In3GaP3Bi (Pmm2) | GGA-PBEsol | mean density of states in a window of roughly ±0.2 eV centred on EF: 0.066 states/eV per atom | GH: 25.70 GPa | Hill Young's modulus EH: 67.17 GPa | Poisson's ratio from the Hill-averaged bulk and shear moduli: 0.307 | longitudinal wave velocity of the polycrystalline aggregate: 4.053 km/s | vt (polycrystal): 2.139 km/s
B2 Ga5 In1 P8 (R3m, No. 160) | r²SCAN+SOC | atomic volume: 18.7 Å^3/atom
cesium nitrate (CsNO₃) (Pmmn, No. 59) | r²SCAN0 | calculated energy gap: 6.34 eV
Ba2 Bi1 O5 Sb1 (P2₁, No. 4) | MACE-MPA-0+D3(BJ) (machine-learned potential) | bulk modulus B0: 55 GPa
Cd1 K1 Na1 Te2 (I-4m2, No. 119) | HSE | conduction-band effective mass: 0.18 m0
Br2 I2 O1 W1 (C2/m, No. 12) | LDA | mean density of states in a window of roughly ±0.2 eV centred on EF: 0.148 states/eV per atom
Fe4 Pt5 (I4/mmm, No. 139) | HSE (remark: doubtful) | atomic volume: 14.4 Å^3/atom
Al1 Co4 Nb1 (F-43m, No. 216), uniaxial strain ∥ [001]: -0.75% | SG4 | mean density of states in a window of roughly ±0.2 eV centred on EF: 1.223 states/eV per atom | energy difference ΔE with respect to the unstrained lattice: 0.505 meV/atom | axial stress under uniaxial loading (tensile positive): -1.685 GPa
lithium metathioborate (LiBS₂) (I-42d, No. 122) | GGA-PBEsol | static dielectric constant ε0: 8.0
ZrS2 (R-3m), -3% biaxial strain in the (0001) plane | r²SCAN0 | calculated minimum vertical band gap: 3.441 eV
Li2 Na1 S2 Se2 V1 (Cmm2, No. 35) | vdW-DF2 | mixing enthalpy with respect to Cmm2 Li₃VS₂Se₂ and Cmm2 Na₃VS₂Se₂: -2.308 meV/atom
L12 Mn3Pt (Pm-3m), -1.2% uniaxial strain along [110] | HSE | mean density of states in a window of roughly ±0.2 eV centred on EF: 0.415 states/eV per atom | spin polarization near the Fermi level: -35.72 % | maximum site-projected spin moment: 4.359 μ_B | energy difference ΔE with respect to the unstrained lattice: 0.616 meV/atom | axial stress under uniaxial loading (tensile positive): -1.052 GPa; vs observed: unstrained Mn3Pt (Pm-3m): ordered moment 3 μB (for Mn, 77 K, neutron powder diffraction)
Co2 Mo1 (Fd-3m, No. 227) | MS0 | net spin moment: 1.17 μB per atom
γ′-tetracobalt nitride, biaxially strained by +3% in the (111) plane | AM05 | mean density of states in a window of roughly ±0.2 eV centred on EF: 1.376 states/eV per atom | spin polarization near the Fermi level: -78.09 % | maximum site-projected spin moment: 1.910 μ_B | energy difference ΔE with respect to the unstrained lattice: 19.09 meV/atom | mean in-plane stress (negative in compression): 10.03 GPa; vs observed: Co4N (Pm-3m): ordered moment 1.43 μB (film, for Co, 300 K, XMCD)
LuIn2Al (P4/mmm) | optB88-vdW | formation energy: -0.29 eV per atom
silver aluminum telluride (AgAlTe₂) (I-42d, No. 122), at a pressure of 2 GPa | PET-MAD-S 1.6+D3(BJ) (machine-learned potential) | κl,avg (300 K): 1.469 W m-1 K-1 | lattice thermal conductivity perpendicular to the c axis at 300 K: 1.546 W m-1 K-1 | κL along the c axis at 300 K: 1.315 W m-1 K-1 | mean κ_lat of the monoisotopic crystal at T = 300 K: 1.477 W m-1 K-1